Computed values

## A15 V3Au [Pm-3n]
SCAN results
mean atomic volume: 13.9 Å³ per atom
observed: V3Au (Pm-3m): volume = 15.57 Å³/atom (diffraction)

## orthorhombic CaCoFePSi [Imm2]
MACE-MPA-0 (machine-learned potential) results
mean atomic volume: 14.7 Å³ per atom

## tetragonal GaRhSr [P4/nmm]
HSE06 results
elastic stiffness coefficient c33: 31.25 GPa
elastic stiffness coefficient c44: 23.98 GPa
Voigt-Reuss-Hill Poisson ratio ν_VRH: 0.193
isotropic aggregate VP: 3.582 km s⁻¹
isotropic aggregate VS: 2.210 km s⁻¹
Debye temperature derived from elastic moduli: 250.5 K

## orthorhombic O6PbSrTi2 [Pmm2]
DD-RSH-CAM results
calculated bandgap energy: 4.20 eV
observed: Pb0.5Sr0.5TiO3 (alloy): optical gap = 3.55 eV (film)

## trigonal As2CaNi2Y [P-3m1]
PBEsol results
incompressibility: 97 GPa

## Mo5W3 [Cmmm]
r²SCAN results
electron-phonon interaction constant lambda: 0.360
conduction-electron mean free path at room temperature: 13.63 nm

## LaPdSb [F-43m]
TASK results
conduction-band effective mass: 0.52 mₑ

## cubic rubidium hexafluorotantalate [Fm-3m], -1% uniaxial strain parallel to [001]
SG4 results
ε∞ (isotropic average): 1.693
isotropically averaged refractive index n(λ → ∞): 1.301
refractive index difference ne − no: 0.002